{"formula": "beta-germanium(IV) nitride(0001)", "case": "4.7-Å-thick slab", "xc": "DFT-LDA", "calculated band gap [eV]": 0.34}
{"formula": "hexagonal trilithium bismuthide (Li3Bi)", "sg": "P6_3/mmc", "xc": "SCAN", "calculated band gap [eV]": 0.61, "observed": "Li3Bi (Fm-3m): band gap 0.7 eV (thermal gap)"}
{"formula": "theta-Al2O3", "sg": "C2/m", "case": "(110) surface, 11.4 Å film", "xc": "PBE+D3(BJ)", "calculated band gap [eV]": 3.23, "observed": "bulk Al2O3 (θ, C2/m): band gap 7.4 eV"}
{"formula": "orthorhombic silver(I) sulfate(010)", "sg": "Fddd", "case": "5.7-Å-thick slab", "xc": "HSE06@PBE", "calculated band gap [eV]": 3.14, "observed": "Ag2SO4 (Fddd): optical gap 3.86 eV (at room temperature, by diffuse reflectance, on a polycrystalline sample)"}
{"formula": "Hg4ZnSeTe4", "sg": "R3m", "case": "(11-20) surface, 4.5 Å film", "xc": "DFT-LDA", "calculated band gap [eV]": 1.55}
{"formula": "tetragonal hafnium dioxide (HfO2)", "sg": "P4_2/nmc", "case": "(100) facet, 14.4-Å-thick slab", "xc": "WC", "calculated band gap [eV]": 3.73, "observed": "bulk HfO2 (phase not stated): band gap 5.8 eV (approximate)"}
{"formula": "SrSnS3", "sg": "Pnma", "case": "(010) surface, 5.8 Å film", "xc": "HSE06@PBE", "calculated band gap [eV]": 2.61}
{"formula": "CrTa3Te7Se", "case": "sheet", "xc": "r2SCAN meta-GGA", "calculated band gap [eV]": 0.00}
{"formula": "2H-Si0.5Ge0.5(10-10)", "case": "H-passivated thin film, t = 16.9 Å", "xc": "DFT (PBEsol)", "calculated band gap [eV]": 0.54, "observed": "Si0.5Ge0.5 (alloy, amorphous): optical gap 1.45 eV (film, hydrogenated a-Si,Ge:H, about 50 at.% Ge, glow discharge, Tauc plot)"}
{"formula": "HfZrGe2O8", "sg": "P2", "xc": "DFT (PBE)", "calculated band gap [eV]": 3.59}
{"formula": "antifluorite disodium selenide", "sg": "Fm-3m", "xc": "HSE06@PBE", "calculated band gap [eV]": 2.85}
{"formula": "orthorhombic ordered GeTe0.5Se0.5", "sg": "Pmc2_1", "case": "sheet, 3-layer stack", "xc": "DFT-LDA", "calculated band gap [eV]": 0.43}
{"formula": "L12 PtNi3", "xc": "r2SCAN meta-GGA", "calculated band gap [eV]": 0.00}
{"formula": "4H-elemental silver(0001)", "sg": "P6_3/mmc", "case": "16.3-Å-thick slab", "xc": "MS2", "calculated band gap [eV]": 0.00, "observed": "bulk Ag (Fm-3m): band gap 0 eV (a metal, no gap)"}
{"formula": "BN", "sg": "F-43m", "case": "(110) surface, 8.9 Å film", "xc": "non-SCC DFTB+LJ (tight binding)", "calculated band gap [eV]": 3.86, "observed": "bulk BN (cubic, F-43m): band gap 6.0 eV"}
{"formula": "SnGeTe2", "sg": "P4/mmm", "xc": "HSE06 hybrid DFT", "calculated band gap [eV]": 0.00}
{"formula": "orthorhombic ordered W0.75Mo0.25N", "sg": "Pmn2_1", "xc": "rVV10", "calculated band gap [eV]": 0.00}
{"formula": "monoclinic SnGeBi2Sb2Te8", "sg": "C2/m", "xc": "HSE06@PBE", "calculated band gap [eV]": 0.42}
{"formula": "cubic aluminium nitride (AlN)", "sg": "F-43m", "xc": "WC", "calculated band gap [eV]": 3.21, "observed": "band gap 5.34 eV (zincblende)"}
{"formula": "face-centered cubic ruthenium metal(311)", "case": "4.6-Å-thick slab", "xc": "DFT (PBE)", "calculated band gap [eV]": 0.00, "observed": "bulk Ru (P63/mmc): band gap 0 eV (a metal, no gap)"}
{"formula": "rhombohedral InBiSe2Te", "sg": "R3m", "xc": "HSE06@PBE", "calculated band gap [eV]": 0.70}
{"formula": "P-gold monobromide", "case": "sheet, 4-layer stack", "xc": "PBE0@PBE", "calculated band gap [eV]": 3.21}
{"formula": "paraelectric lithium metatantalate", "xc": "HSE06@PBE", "calculated band gap [eV]": 5.17, "observed": "LiTaO3 (R3c): band gap 4.7 eV"}
{"formula": "ScAlN2", "sg": "R-3m", "case": "(10-10) surface, 3.5 Å film", "xc": "DFT-LDA", "calculated band gap [eV]": 1.64}
{"formula": "rock-salt sodium bromide", "xc": "DFT-LDA", "calculated band gap [eV]": 3.86, "observed": "band gap 7.7 eV (single crystal)"}
{"formula": "trigonal SnPb2SSe2", "sg": "P3m1", "xc": "PW91", "calculated band gap [eV]": 0.17}
{"formula": "monoclinic ordered GaP0.4As0.6", "sg": "Cm", "xc": "HSE06@PBE", "calculated band gap [eV]": 1.81, "observed": "GaP0.4As0.6 (alloy, F-43m): band gap 1.91 eV (300 K)"}
{"formula": "trigonal zinc tin diarsenide (ZnSnAs2)", "sg": "P3m1", "case": "(11-20) facet, 4.2-Å-thick slab", "xc": "HSEsol", "calculated band gap [eV]": 1.93, "observed": "bulk ZnSnAs2 (I-42d): band gap 0.7 eV (polycrystal, thermal gap from Arrhenius slope of high-temperature conductivity)"}
{"formula": "rock-salt CaSe", "sg": "Fm-3m", "case": "(001) surface, 11.8 Å film", "xc": "r2SCAN meta-GGA", "calculated band gap [eV]": 2.68, "observed": "bulk CaSe (Fm-3m): band gap 3.85 eV"}
{"formula": "orthorhombic W2TaCN2(010)", "sg": "Amm2", "case": "17.6-Å-thick slab", "xc": "DFT (PBE)", "calculated band gap [eV]": 0.00}
{"formula": "hcp Al", "sg": "P63/mmc", "case": "(10-11) surface, 10.9 Å film", "xc": "DFT (PBE)", "calculated band gap [eV]": 0.00, "observed": "bulk Al (Fm-3m): band gap 0 eV (a metal, no gap)"}
{"formula": "VMoC2", "sg": "R-3m", "case": "(10-10) surface, 3.5 Å film", "xc": "vdW-DF-cx", "calculated band gap [eV]": 0.00}